When monoclinic Ba2P6O17 (space group P2_1/c) is calculated with DFT-HSE06, the calculated direct band gap is 7.12 eV and the bandgap calculated with spin–orbit coupling (SOC) is 7.07 eV.
We ran DFT-HSE06 on monoclinic bismuth pentafluoride (BiF5) (space group C2/c) and found that its calculated direct band gap is 4.29 eV, its bandgap calculated with spin–orbit coupling (SOC) is 4.24 eV and its calculated min. direct gap (incl. SOC) is 4.33 eV.
When SrB2O2(OH)4 (space group C2/c) is calculated with DFT-HSE06, the calculated direct band gap is 7.40 eV and the bandgap calculated with spin–orbit coupling (SOC) is 7.23 eV.
When orthorhombic NbCu2NaS4 (space group Ama2) is calculated with DFT-HSE06, the calculated direct band gap is 2.72 eV and the bandgap calculated with spin–orbit coupling (SOC) is 2.68 eV.
We ran DFT-HSE06 on CsAg3Cd4F12 (space group Im-3) and found that its calculated direct band gap is 3.09 eV and its bandgap calculated with spin–orbit coupling (SOC) is 3.04 eV.
When monoclinic Ni4Zn3Sb2O12 (space group C2/c) is calculated with DFT-HSE06, the calculated direct band gap is 2.10 eV and the bandgap calculated with spin–orbit coupling (SOC) is 2.10 eV.
We ran DFT-HSE06 on orthorhombic SnInAuS3 (space group Cmcm) and found that its calculated direct band gap is 1.41 eV, its bandgap calculated with spin–orbit coupling (SOC) is 1.27 eV and its calculated min. direct gap (incl. SOC) is 1.37 eV.
When tetragonal AlPt2Ti2Sb (space group I-42d) is calculated with DFT-HSE06, the calculated direct band gap is 1.46 eV, the bandgap calculated with spin–orbit coupling (SOC) is 1.37 eV and the calculated min. direct gap (incl. SOC) is 1.37 eV.
When hexagonal LiTcO4·3H2O (space group P6_3mc) is calculated with DFT-HSE06, the calculated direct band gap is 5.08 eV and the bandgap calculated with spin–orbit coupling (SOC) is 5.05 eV.
When trigonal Cs2ZrP2O8 (space group P-3m1) is calculated with DFT-HSE06, the calculated direct band gap is 6.00 eV and the bandgap calculated with spin–orbit coupling (SOC) is 5.98 eV.
When TlTmS2 (space group R-3m) is calculated with DFT-HSE06 (remark: 4f levels left out), the calculated direct band gap is 3.28 eV, the bandgap calculated with spin–orbit coupling (SOC) is 1.73 eV and the calculated min. direct gap (incl. SOC) is 3.12 eV.
We ran DFT-HSE06 on tetragonal CoCuLaBaO5 (space group P4mm) and found that its calculated direct band gap is 2.74 eV.
When cubic hafnium(IV) nitride (space group I-43d) is calculated with GW (G0W0 from r2SCAN), the calculated direct band gap is 1.92 eV, the VBM quasiparticle weight Z is 0.78, the QP weight at the CBM is 0.82, the bandgap calculated with spin–orbit coupling (SOC) is 1.82 eV and the calculated min. direct gap (incl. SOC) is 1.82 eV. In the lab, it shows a band gap of 1.8 eV (cubic Th3P4 type, nearly direct; spectroscopy combined with theory, soft X-ray spectroscopy) and a band gap of 1.8 eV (at an unstated temperature, by x-ray absorption and emission).
When Ce4FeO10 (space group P2/c) is calculated with DFT-HSE06, the calculated direct band gap is 2.21 eV.
When triclinic AuCu3F8 (space group P-1) is calculated with r2SCAN+U, the calculated direct band gap is 1.44 eV and the bandgap calculated with spin–orbit coupling (SOC) is 1.27 eV.
When triclinic HfTe4Cl6 (space group P-1) is calculated with DFT-HSE06, the calculated direct band gap is 1.43 eV, the bandgap calculated with spin–orbit coupling (SOC) is 1.49 eV and the calculated min. direct gap (incl. SOC) is 1.49 eV.
When triclinic C16H19BrO3 (space group P-1) is calculated with DFT-HSE06, the calculated direct band gap is 4.48 eV and the bandgap calculated with spin–orbit coupling (SOC) is 4.48 eV.
We ran DFT-HSE06 on orthorhombic CuGd2FrS4 (space group Cmcm) and found that its calculated direct band gap is 1.91 eV and its bandgap calculated with spin–orbit coupling (SOC) is 1.87 eV.
When trigonal Cd2RbCs3Br8 (space group P-3m1) is calculated with DFT-HSE06, the calculated direct band gap is 4.68 eV, the bandgap calculated with spin–orbit coupling (SOC) is 4.51 eV and the calculated min. direct gap (incl. SOC) is 4.51 eV.
We ran DFT-r2SCAN on monoclinic Cs3PuO4(OH)2·H2O (space group P2_1/c) and found that its calculated direct band gap is 2.37 eV and its bandgap calculated with spin–orbit coupling (SOC) is 1.89 eV.
When orthorhombic FeCaOSe (space group Cmc2_1) is calculated with DFT-r2SCAN, the calculated direct band gap is 1.34 eV. Experiment gives FeCaOSe (Cmc21) a band gap of 2.11 eV (polar orthorhombic layered polymorph (Cmc21), powder, diffuse reflectance UV-visible spectroscopy).
When triclinic Fe10O11F9 (space group P1) is calculated with DFT-HSE06, the calculated direct band gap is 1.03 eV.
We ran DFT-HSE06 on RbK2SnSb3 (space group Cm) and found that its calculated direct band gap is 0.17 eV, its bandgap calculated with spin–orbit coupling (SOC) is 0.11 eV and its calculated min. direct gap (incl. SOC) is 0.11 eV.
We ran r2SCAN+rVV10 on Cs3Rb(SeO3)2 (space group P-3m1) and found that its calculated direct band gap is 4.64 eV.